Calculated properties

- GaAlN₂ (R3m), (112̄0) face, 7.8 Å film: DFT-HSE06 computed E_g 3.1 eV
- Al2Ge2O7 (C2/c), (001) surface, 13.7 Å film: DFT-PBEsol computed E_g 3.4 eV
- Ba₂Si (Fm3̄m): DFT-HSE06 computed E_g 0.4 eV
- AgAlSSe (Cc), (010) face, 12.5 Å film: HSE03 computed E_g 2.5 eV
- monoclinic Ga₂O₃: DFT-PBEsol computed E_g 2.2 eV; vs experiment: band gap = 4.9 eV (direct)
- scheelite LaNbO₄, (001) face, 11.5 Å film: HSE06@PBE computed E_g 5.9 eV; vs experiment: bulk LaNbO4 (monoclinic fergusonite, C2/c): band gap = 4.35 eV (powder, UV-vis diffuse reflectance)
- Ca4Hf3ZrTe12 (P-1): DFT-HSE06 computed E_g 0.6 eV
- Mg₂SSe (R3m), (112̄0) face, 8.3 Å film: DFT-PBE computed E_g 2.9 eV
- ReSSe (P1̄), two-dimensional (2D) nanosheet, 2 layers: rev-vdW-DF2 computed E_g 1.3 eV; vs experiment: bulk ReSSe (alloy, P-1): optical gap = 1.39 eV (exciton peak in optical absorption)
- LiZnP, (110) thin film, about 14 Å thick: HSE06@PBE computed E_g 1.9 eV
- Ruddlesden-Popper Ba₂SnO₄: HSE06@PBE computed E_g 4.3 eV
- LiGaO2 (Pna21), (100) surface, 8.1 Å film: HSE06@PBE computed E_g 3.7 eV; vs experiment: bulk LiGaO2 (Pna21): band gap = 5.2 eV
- WSeTe (P3̄m1), two-dimensional (2D) nanosheet, 2 layers: PBE+D3(BJ) computed E_g 0.8 eV
- TlInS₂-II, (112̄0) face, 3.8 Å film: DFT-HSE06 computed E_g 2.6 eV; vs experiment: bulk TlInS2 (monoclinic layered, C2/c): band gap = 2.23 eV (300 K, optical measurements)
- WMoS₃Se (Cm), two-dimensional (2D) nanosheet, 2 layers: PBE0@PBE computed E_g 2.3 eV
- Si₂SeS₃ (C2): HSE06@PBE computed E_g 3.6 eV
- RbKCl₂ (P4/mmm), (110) face, 6.3 Å film: DFT (LDA) computed E_g 4.8 eV
- ZrSnS2TeSe, sheet: DFT-r2SCAN computed E_g 0.0 eV
- Zr₃Se₂S₄ (P1̄), two-dimensional (2D) nanosheet, 2 layers: r2SCAN+rVV10 computed E_g 1.2 eV
- ilmenite-type CdTiO₃: HSE06+D3(BJ)-ATM computed E_g 4.7 eV; vs experiment: CdTiO3 (R-3): band gap = 4.03 eV (film, 174.85 nm, UV-Vis transmission)
- Hf₂Pt₅NiSi₈ (Pm): DFT-r2SCAN computed E_g 0.0 eV
- Ge2N2O (Cmc21): PBE+D3(BJ) computed E_g 2.6 eV
- Au2PdIn (P4/mmm): DFT-PBEsol computed E_g 0.0 eV
- TiO₂(B), (001) face, 19.0 Å film: DFT-HSE06 computed E_g 4.0 eV; vs experiment: bulk TiO2 (bronze, TiO2(B), C2/m): band gap = 3.15 eV
- NaLiTaVO₆ (R3): PBE+U computed E_g 2.5 eV
- YScIn₂Al₂N₆ (Pm): PBE0+D3(BJ) computed E_g 3.5 eV
- AlSb (F4̄3m), (110) face, 10.9 Å film: RPBE+D3 computed E_g 0.5 eV; vs experiment: bulk AlSb (zincblende, F-43m): band gap = 1.6 eV (0 K)
- AgGaSeTe (Cc), (010) face, 8.6 Å film: HSE06@PBE computed E_g 2.1 eV
- CdBiO₂Cl (P2₁/m): PBE0@PBE computed E_g 4.7 eV
- TaTiB2 (R-3m), (10-10) surface, 4.7 Å film: DFT-PBE computed E_g 0.0 eV
- Ga3P2As (Imm2), (010) surface, 17.5 Å film: PBE+SOC computed E_g 0.9 eV
- tetradymite-type Bi₂Se₂Te, two-dimensional (2D) nanosheet, 2 layers: HSE06@PBE computed E_g 1.2 eV; vs experiment: bulk Bi2Se2Te (alloy, R-3m): band gap = 0.25 eV (ARPES at 10-80 K)